Simulation summary

Q: What does r²SCAN+D3(BJ) give for C14H10Cl4FeO2S7 (P-1, no. 2) (at 4 GPa)?
A: The longest H–neighbour distance in the first coordination sphere is 1.088 Å and the volumetric strain is -16.53 %.

Task: estimate the LDA result for Li2CN2 (lithium cyanamide) (I4/mmm, no. 139) (+1% biaxial strain in the (001) plane, other dimensions held).
Answer: low-frequency dielectric constant 5.1

Q: What does PBEsol give for Ta4V3W (P4/mmm, no. 123)?
A: The atomic volume is 15.7 Å3/atom.

Task: estimate the PBEsol result for In2GaP2As (I4mm).
Answer: ΔH_f 0.00 eV atom⁻¹

Q: What does PBEsol give for CrPt12Zn3 (P4/mmm) (-1.5% biaxial strain in the (001) plane, other dimensions held)?
A: The net magnetization is 0.11 Bohr magnetons per atom.

Q: What does PBEsol give for Rh3Co (Pm-3m, no. 221)?
A: The atomic volume is 12.9 Å3/atom.

Task: estimate the RPA@r²SCAN result for MgVSbO6 (Cm, no. 8).
Answer: ΔH_f -2.13 eV atom⁻¹

Q: What does HSE06 give for V2ZnO (Cmcm) (on the lattice of Ti2ZnO)?
A: The density of states N(E) averaged over approximately E_F ± 0.2 eV is 0.304 states/eV per atom.

Q: What does CAM-B3LYP give for C4Cl4S3 (P-1, no. 2)?
A: The computed min. direct gap is 6.119 eV.

Task: estimate the rev-vdW-DF2 result for GaSb3S3Te3 (Pm, no. 6) (-1% uniaxial strain along [010]).
Answer: atomic volume 27.4 Å3/atom

Q: What does PET-OMat-S (machine-learned potential) give for Ta3B4 (Immm) (-0.75% uniaxial strain along [001])?
A: The atomic volume is 10.4 Å3/atom.
In the lab, unstrained Ta3B4 (Immm) shows a volume of 10.30 Å³/atom (diffraction).

Task: estimate the r2SCAN result for Al4GaN4As (I-4m2, no. 119) (+3% uniaxial strain along [001], other dimensions held).
Answer: mean distance to the closest neighbouring atom 1.988 Å, shortest As nearest-neighbour distance 2.386 Å and longest As–neighbour distance in the first coordination sphere 2.386 Å

Task: estimate the PBEsol result for CrMoAs2 (Pmc2_1, no. 26).
Answer: computed band gap 0.00 eV

Task: estimate the PBEsol result for CaTiIrAl (P4/nmm, no. 129) (remark: doubtful: the average over energy may be far from the value at the Fermi level itself, and can even change the other way).
Answer: density of states N(E) averaged over approximately E_F ± 0.2 eV 0.321 states/eV per atom

Q: What does r2SCAN give for CaFeSb2O6 (R3, no. 146)?
A: The calculated density is 5.247 g/cm³, the mean distance to the closest neighbouring atom is 2.029 Å, the unit cell dimension a is 5.409 Å, the c-axis length is 16.32 Å and the ⟨d⟩ from the Sb site to its 6 NNs is 2.260 Å.

Task: estimate the r²SCAN+D3(BJ) result for C3H5Br5NNb (Pna2_1, no. 33) (on the lattice of C3H5Cl5NNb) (remark: without LO-TO splitting).
Answer: highest optical phonon frequency at Γ 3159 cm⁻¹

Task: estimate the PBEsol result for SrCo2O3 (Cmmm, no. 65) (+1.12% shear strain between [001] and [010]) (remark: doubtful).
Answer: net magnetization 0.45 Bohr magnetons per atom

Q: What does r2SCAN give for V5Sb4 (I4/m)?
A: The density of states N(E) averaged over approximately E_F ± 0.2 eV is 0.661 states/eV per atom.

Q: What does LDA give for YGeTaO6 (P312) (-3% biaxial strain in the (0001) plane, other dimensions held) (remark: doubtful)?
A: The hole conductivity effective mass (directional harmonic mean) is 1.998 m₀.

Task: estimate the r2SCAN result for Ce2ZrO6 (P-3m1, no. 164).
Answer: computed band gap 2.03 eV

Task: estimate the MACE-MPA-0 (machine-learned potential) result for In3GaP3Sb (Amm2, no. 38).
Answer: bulk elastic modulus 62 GPa

Q: What does SCAN+rVV10 give for Zr3Sc3Rh4In6 (Amm2, no. 38) (at 16 GPa)?
A: The density of states N(E) averaged over approximately E_F ± 0.4 eV is 0.495 states/eV per atom.

Task: estimate the r2SCAN result for NdCuIn3 (I4mm, no. 107) (remark: doubtful: it includes the strain energy of another functional's geometry).
Answer: ΔH_f -0.43 eV atom⁻¹

Q: What does PET-OMat-S (machine-learned potential) give for CoRu (P-3m1, no. 164) (remark: doubtful: the cell is unstable against strain in DFT)?
A: The elastic stiffness c11 is 342.2 GPa, the elastic stiffness c12 is 174.2 GPa, the elastic stiffness c13 is 121.2 GPa, the elastic stiffness c33 is 416.8 GPa and the elastic stiffness c44 is 21.60 GPa.